Calculated properties

SevenNet-0 (machine-learned potential) predicts that SnSi3C2Ge2 [Pmm2] (remark: doubtful: it relaxed to a cell whose proportions differ from the given one's by over 8%) has a modulus of rigidity (Hill average) of 31.43 GPa, an E$_{Hill}$ of 84.70 GPa, a ν$_{H}$ of 0.347, a polycrystalline longitudinal sound velocity of 5.327 km s⁻¹, a polycrystalline transverse sound velocity of 2.576 km s⁻¹ and a Debye temperature from elastic constants of 339.9 K.
PBE0-1/3 predicts that AlBP$_{2}$ [P3m1, No. 156] has a calculated minimum direct energy gap of 3.327 eV.
PET-OMat-S (machine-learned potential) gives Nb5Cr [Cmmm] a wavenumber of the lowest-lying optical phonon at the Brillouin zone centre (negative if imaginary) of 118.3 cm^-1.
r2SCAN+rVV10 gives HfZr2Ru3 [P4/mmm] (remark: doubtful: it includes the strain energy of another functional's geometry) a formation enthalpy of -0.8 eV atom⁻¹.
HSE gives K$_{4}$Sr$_{4}$AsPBi$_{2}$ [I4mm, No. 107] a cell volume per atom of 42 Å3/atom.
vdW-DF-cx gives Hf$_{2}$InAlC [P4/mmm, No. 123] (remark: doubtful: it includes the strain energy of another functional's geometry) a formation enthalpy of -0.3 eV atom⁻¹.
GGA-PBEsol predicts that Sn4S2SeTe [Cm] (remark: without LO-TO splitting) has a highest-frequency Γ mode without LO–TO splitting of 191 cm^-1.
PBEsol+DMFT gives KVBr$_{5}$Cl [Imm2, No. 44] a largest screened d-shell local moment in the paramagnetic phase of 0.102 μ_B and a largest instantaneous d-shell magnetic moment of 1.635 μ_B.
HSE gives TaNiGa [P$\bar{6}$2m, No. 189] (remark: doubtful: it includes the strain energy of another functional's geometry) a formation enthalpy of -0.4 eV atom⁻¹.
evGW0@PBEsol gives tantalum nitride [I4$_{1}$md, No. 109] (under biaxial strain of +2.4% in the (001) plane, other dimensions fixed) a calculated energy gap of 0.9 eV. As measured, unstrained TaN (ε, hexagonal, P-62m) has a band gap of 0 eV (a metal, no gap).
GGA-PBEsol predicts that ordered PdIn$_{0.5}$Al$_{0.5}$ [Fm$\bar{3}$m, No. 225] has a B$_{0}$ of 155 GPa.
r²SCAN predicts that Sr$_{3}$Mg$_{2}$CoO$_{6}$ [C2, No. 5] has a magnetic moment of 0.2 μB/atom.
optB88-vdW gives ordered Mg$_{0.5}$Zn$_{0.5}$O [P4/mmm, No. 123] (3/3 superlattice) a cell volume per atom of 10 Å3/atom.
HSE predicts that chalcopyrite BeCN$_{2}$ has a calculated energy gap of 5.2 eV.
optB86b-vdW predicts that ordered CdS$_{0.5}$Se$_{0.5}$ [R3m, No. 160] (biaxially strained by +3% in the (0001) plane) has a calculated energy gap of 0.5 eV.
WC predicts that K2NiF4-type Ba$_{2}$ZrO$_{4}$ has a cell volume per atom of 17 Å3/atom. Experiment gives it a volume of 17.16 Å³/atom (diffraction).